Computed values

hexagonal TmGaO$_{3}$ (P6$_{3}$cm, No. 185), temperature: 300, grain: 20, mass of: Tm, mass: 88.9 | Boltzmann equation in r2SCAN, with Tm's mass set to 88.9 | wave-like tunneling fraction of the lattice thermal conductivity at 300 K from the Boltzmann transport equation in r2SCAN with the mass of one element altered: 5.31 % | relative weight of four-phonon processes in the scattering of heat-conducting phonons at 300 K after changing the mass of one atomic species (r2SCAN Boltzmann transport): 3.1 % | phonon mean free path at 50% cumulative lattice thermal conductivity at 300 K (BTE, r2SCAN, one element's mass changed): 129.3 nm | a-axis lattice thermal conductivity κ$_{lat}$ at 300 K with mass substitution on one element (r2SCAN, phonon BTE): 13.79 W/m·K | b-axis lattice thermal conductivity at 300 K (BTE, r2SCAN) with the atomic mass of one element changed: 13.79 W/m·K | κ$_{ph}$ ∥ c (300 K, phonon BTE, DFT-r2SCAN, modified mass for one element): 19.52 W/m·K
chalcostibite copper antimony disulfide (Pnma, No. 62) | r2SCAN+rVV10 | bulk modulus K: 56 GPa; vs experimental value: bulk modulus = 49 GPa (single crystal, synchrotron single-crystal XRD in neon)
cubic Th$_{6}$Cd$_{23}$ (Fm$\bar{3}$m, No. 225) | r²SCAN | formation energy: -0.16 eV per atom
SiTeS (P21/c) | r2SCAN+D4 | density: 3.64 g/cc | E$_{compound}$ − E$_{competing}$ phases: 16 meV per atom